When orthorhombic Cs4BaCaH8 in Cmmm, no. 65 is calculated with r2SCAN, the electronic contribution to the dielectric constant from r2SCAN is 2.98.
We ran r2SCAN on SrCaBN2H in Pnma and found that its electronic contribution to the dielectric constant from r2SCAN is 3.79.
When rhombohedral Tl3MgCdTa3O14 in R-3m, no. 166 is calculated with r2SCAN, the electronic contribution to the dielectric constant from r2SCAN is 6.19.
We ran r2SCAN on orthorhombic TlGeCl3 in Pna2_1, no. 33 and found that its electronic contribution to the dielectric constant from r2SCAN is 4.03.
We ran r2SCAN on orthorhombic CdSnSe2 in Cmc2_1, no. 36 and found that its electronic contribution to the dielectric constant from r2SCAN is 7.63.
We ran r2SCAN on hexagonal K3Bi7O9Se3 in P6_3, no. 173 and found that its electronic contribution to the dielectric constant from r2SCAN is 4.66.
When Mg5TeSe3S in P1 is calculated with r2SCAN, the electronic contribution to the dielectric constant from r2SCAN is 4.35.
When monoclinic NaGaH3 in P2_1/c, no. 14 is calculated with r2SCAN, the electronic contribution to the dielectric constant from r2SCAN is 3.44.
When trigonal Si9O17 in P3_1, no. 144 is calculated with r2SCAN, the electronic contribution to the dielectric constant from r2SCAN is 2.55.
We ran r2SCAN on orthorhombic InBF4 (indium(I) tetrafluoroborate) in Pnma, no. 62 and found that its electronic contribution to the dielectric constant from r2SCAN is 2.49.
When Bi4MgO9 in P2/c is calculated with r2SCAN, the electronic contribution to the dielectric constant from r2SCAN is 5.72.
When orthorhombic Si3CO4 in Cmcm, no. 63 is calculated with r2SCAN, the electronic contribution to the dielectric constant from r2SCAN is 3.00.
We ran r2SCAN on dysprosium aluminum garnet (Dy3Al5O12) and found that its electronic contribution to the dielectric constant from r2SCAN is 3.41.
We ran r2SCAN on monoclinic ZnSc3Ga5TiO15 in C2/m, no. 12 and found that its electronic contribution to the dielectric constant from r2SCAN is 4.04.
When cubic ordered Hg0.75Zn0.25S in P-43m, no. 215 is calculated with r2SCAN, the electronic contribution to the dielectric constant from r2SCAN is 8.70.
When KF (Fm-3m) is measured, the electronic permittivity is 1.85. We ran r2SCAN on KF in P63/mmc and found that its electronic contribution to the dielectric constant from r2SCAN is 1.95.
We ran r2SCAN on Rb2ZnSiH6 in P63mc and found that its electronic contribution to the dielectric constant from r2SCAN is 2.62.
When CaTh4(AsO4)6 in P1 is calculated with r2SCAN, the electronic contribution to the dielectric constant from r2SCAN is 3.29.
When Li3AlP2 in Cmce is calculated with r2SCAN, the electronic contribution to the dielectric constant from r2SCAN is 6.28.
When tetragonal AlSbSiO6 in P4_2nm, no. 102 is calculated with r2SCAN, the electronic contribution to the dielectric constant from r2SCAN is 3.57.
When cubic ordered MgSe0.75S0.25 in P-43m, no. 215 is calculated with r2SCAN, the electronic contribution to the dielectric constant from r2SCAN is 4.13.
We ran r2SCAN on rhombohedral ScInAl2O6 in R3, no. 146 and found that its electronic contribution to the dielectric constant from r2SCAN is 3.87.
When rhombohedral ThMo6Se6S2 in R-3, no. 148 is calculated with r2SCAN, the electronic contribution to the dielectric constant from r2SCAN is 14.97.
We ran r2SCAN on rhombohedral NaLaTi2O6 (sodium lanthanum titanate) in R3, no. 146 and found that its electronic contribution to the dielectric constant from r2SCAN is 5.68.
We ran r2SCAN on rhombohedral BeSnF6 in R-3, no. 148 and found that its electronic contribution to the dielectric constant from r2SCAN is 2.26.
When trigonal LuCdAsSe in P3m1, no. 156 is calculated with r2SCAN, the electronic contribution to the dielectric constant from r2SCAN is 9.23.
When orthorhombic Al3AsP2 in Cmc2_1, no. 36 is calculated with r2SCAN, the electronic contribution to the dielectric constant from r2SCAN is 7.67.
When rhombohedral Li8Cd2As2Se3 in R-3m, no. 166 is calculated with r2SCAN, the electronic contribution to the dielectric constant from r2SCAN is 6.01.
We ran r2SCAN on KNaBiS2 in Pc and found that its electronic contribution to the dielectric constant from r2SCAN is 4.81.
When monoclinic W3TeS5 in Cm, no. 8 is calculated with r2SCAN, the electronic contribution to the dielectric constant from r2SCAN is 11.26.
We ran r2SCAN on tetragonal ZnSnN2 (zinc tin nitride) in P-4m2, no. 115 and found that its electronic contribution to the dielectric constant from r2SCAN is 8.47.
When MgIn2SnN4 in Pmn21 is calculated with r2SCAN, the electronic contribution to the dielectric constant from r2SCAN is 6.61.